PW91 predicts that the (010) surface of In3PAsSb [Imm2] (6.5 Å film) (remark: doubtful: it includes the strain energy of another functional's geometry) has a γ_surf of 0.46 J m⁻².
PBE+D3(BJ) predicts that ZnCdS₂(11-20) surface [P3m1] (3.9 Å film) (remark: doubtful: it includes the strain energy of another functional's geometry) has a γ_surf of 0.47 J m⁻².
GGA-PBEsol predicts that In3GaN4 [P3m1] has a length of lattice vector a of 3.448 Å and a lattice constant c of 11.24 Å.
r2SCAN+rVV10 predicts that ZrSeTe [P3m1] has a heat of formation of -1.31 eV atom⁻¹.
GGA-PBEsol gives Zn₃CdMg₂O₆ [P3m1] a C13 of 107.7 GPa, a C33 of 298.7 GPa and a C44 of 63.02 GPa.
r²SCAN gives chalcopyrite copper gallium selenide(1 1 0) surface (5.9 Å film) an electron affinity (EA) of 4.61 eV. As measured, CuGaSe2 (I-42d) has an electron affinity of 4 eV.
SevenNet-l3i5 (machine-learned potential) predicts that neutral hydrogen in an interstitial position in cubic Laves phase Rh₂Y (24-atom cell, Y-rich) has an energy of formation of -0.09 eV.
GGA-PBEsol gives Ti₃SiC₄ [P-43m] a heat of formation of -0.05 eV atom⁻¹.
GGA-PBE gives ditungsten boride [I4/mcm] a density of states within about 0.2 eV of the Fermi energy of 0.581 states/eV per atom.
GGA-PBEsol predicts that substitutional arsenic on the silicon site (next to 5 Si and 5 Ti) in Ti₃HfSi₈ [C222] (1 in 24) has a substitutional energy of -0.03 eV.
rev-vdW-DF2 gives W₃VSi₈(0 1 0) surface [Immm] (11.8 Å film) a density of states within about 0.2 eV of the Fermi energy of 0.569 states/eV per atom.
r²SCAN predicts that the (010) surface of HfWO4 [Cmmm] (6.9 Å film) has a mean distance to the closest neighbouring atom of 1.956 Å, a film thickness (nucleus to nucleus) of 6.214 Å and a shortest interatomic distance of 1.869 Å.
GGA-PBEsol predicts that In2CO [P3m1] has a density of states within about 0.2 eV of the Fermi energy of 0.200 states/eV per atom.
GGA-PBE gives the (110) surface of zinc-blende GaSb [F-43m] (6.6 Å film) (remark: doubtful: the gap is so narrow that the bands may be crossed or inverted) a theoretical electronic band gap of 0.12 eV. Measurements on bulk GaSb (zincblende, F-43m) find a band gap of 0.81 eV (4 K).
PBE0 gives 4H-germanium a theoretical largest gap near E_F of 1.234 eV and a theoretical ε(lowest unoccupied) − ε(highest occupied) of 1.234 eV.
DFT-LDA gives substitutional oxygen on the fluorine site (1-fold site) in a sheet of vanadium tetrafluoride (6.25% O) a total spin magnetic moment of the cell of 3 μB and a largest local spin magnetic moment μ_spin of 0.917 μB.